Crystal, Space group, System, measured, Method, Result
(0001) h-magnesium oxide surface, -, 10.6 Å film, "bulk MgO (magnesia, Fm-3m): band gap = 7.8 eV", DFT-PBE, calculated E_gap 3.33 eV
Mo2 Ta1 W2, No. 12, -, -, DFT-PBEsol, mean atomic volume 15.9 Å³/atom
2H-tungsten disulfide, No. 194, "ultrathin sheet, 2 layers", "WS2 (R3m): electron affinity = 3.62 eV (film, 1 layer, inverse photoemission with UPS)", LAK, electron affinity χ 3.91 eV
rhombohedral perovskite LAO, -, "Si replacing Al, 1 in 8", -, DFT-PBEsol, "a 5.323 angstrom; lattice constant c 13.04 angstrom; ⟨dNN⟩ (dopant site, 6-fold coordination) 1.804 angstrom; change in cell volume per atom -1.131 %"
nickel, -, "(0001) slab, about 8 Å thick", -, WC, D(E) averaged from about 0.2 eV below to about 0.2 eV above EF 1.874 states/eV per atom; DOS spin polarization near EF -82.37 %; maximum spin magnetic moment on a single atom 0.699 μB
AlB2-type hafnium diboride, -, "neutral H in an interstitial position, 24-atom cell", -, DFT-PBE, D(E) averaged from about 0.4 eV below to about 0.4 eV above EF 0.127 states/eV per atom
1T-tantalum disulfide, -, "ultrathin sheet, 2 layers", -, rev-vdW-DF2, D(E) averaged from about 0.2 eV below to about 0.2 eV above EF 0.497 states/eV per atom
niobium phosphide, No. 44, "Se replacing P (site 1 of 2), under +0.75% of biaxial strain in the (100) plane, 1 in 18", -, DFT-PBEsol, "a 3.305 angstrom; lattice parameter b 3.344 angstrom; lattice constant c 11.37 angstrom; ⟨dNN⟩ (dopant site, 6-fold coordination) 2.574 angstrom; change in cell volume per atom 0.162 %"